Computed values

Au8TaZr (Cmmm) by LDA → enthalpy of formation -0.17 eV per atom
Li2O (P4_2/mnm) by r2SCAN → V/N 9.3 Å^3/atom [measured: Li2O (Fm-3m): volume 8.19 Å³/atom (diffraction)]
Ge3Nb3Ti2 (P6_3/mcm), Sc_Ti center, 1 of 8 replaced by PBEsol (remark: doubtful: the cells may differ in a second way, such as a distortion that only some of them made, so their differences needn't come from the stated change) → density of states within about 0.4 eV of the Fermi energy 0.854 states/eV per atom
IrPdGe2 (Pmn21) by r2SCAN+SOC → calculated band-gap energy 0.00 eV
MoSi8W3 (P4/mmm), neutral V_W center (site 1 of 2), pure-element reservoirs, 48-atom supercell by r2SCAN → formation energy E_f 3.83 eV
SSe2Sr3 (Immm), neutral V_S center, pure-element reservoirs, 30-atom supercell by PBEsol+D3 (remark: doubtful: it includes the strain energy of another functional's geometry) → formation energy E_f 5.53 eV
CuIn2 (Fm-3m) by MS-PBEl → density of states within about 0.4 eV of the Fermi energy 0.321 states/eV per atom
AsSr (Immm) by HISS → calculated band-gap energy 0.61 eV
Cl6Li2Te (P-31m), neutral V_Li center, pure-element reservoirs, 27-atom supercell by HSE06+D3(BJ) (remark: doubtful: it includes the strain energy of another functional's geometry) → formation energy E_f 4.69 eV
La5P4Sb (C2/m) by PBEsol → density of states within about 0.4 eV of the Fermi energy 0.220 states/eV per atom
B-Nb2O5 (C2/c), Y_Nb center, 1 of 8 replaced by vdW-DF → cell spin magnetic moment 2 μ_B, max. atomic spin moment ms 0.666 μ_B
Sr2GeO4 (P21/c), Ga substituting for Ge, 1 in 4 by HSE06 → calculated maximum gap around the Fermi energy 2.677 eV, calculated energy gap between occupied and unoccupied states 2.466 eV, cell spin magnetic moment 1 μ_B, max. atomic spin moment ms 0.633 μ_B
Hf3Ir4Ni4Zr (Cm) by r2SCAN → calculated band-gap energy 0.00 eV
Zr2TiAl3 (P63/mmc), neutral Zr-on-Ti antisite, 36-atom cell, from the pure elements by r2SCAN+SOC → formation energy E_f 0.59 eV
Cr8Ru5, (10-11)-oriented film, roughly 8 Å in thickness, outermost Cr sites occupied by Fe by r2SCAN (remark: doubtful) → density of states within about 0.2 eV of the Fermi energy 1.005 states/eV per atom, spin polarization P close to the Fermi level -10.40 %, max. atomic spin moment ms 3.238 μ_B
As3In4P (Pmn2_1), (010) face, 17.1 Å slab by PET-MAD-S 1.6+D3(BJ) (machine-learned potential) → surface energy per unit area 0.70 J/m²
Ir (I4/mmm), As_Ir center, 1 of 36 replaced by rev-vdW-DF2 (remark: doubtful: it includes the strain energy of another functional's geometry) → energy of substitution 1.34 eV
Cu4La3P4 (Immm), neutral O_i center, pure-element reservoirs, 33-atom supercell by WC (remark: doubtful: it includes the strain energy of another functional's geometry) → formation energy E_f -4.23 eV
LaAu3Al3, (100) film, about 9 Å thick (on the ordered crystal's own axes), with In for the outermost Al by PBEsol → electron work function 4.15 eV
Fe4TiZn (F-43m), Mg_Zn center, 1 of 4 replaced by PET-OMat-S (machine-learned potential) → energy of substitution 0.08 eV
Co2Pd3Ni4 (C2/m) by PET-OMat-S (machine-learned potential) → lowest zone-center optical phonon frequency (negative if imaginary) 123.8 1/cm
AgInLaMg (F-43m) by PBEsol → enthalpy of formation -0.37 eV per atom
CrGeO4 (I4_1md), (110) face, 4.4 Å slab by HSEsol → max. atomic spin moment ms 1.746 μ_B
ClSbTe2Zn (C2/m) by HSE06 → V/N 29.6 Å^3/atom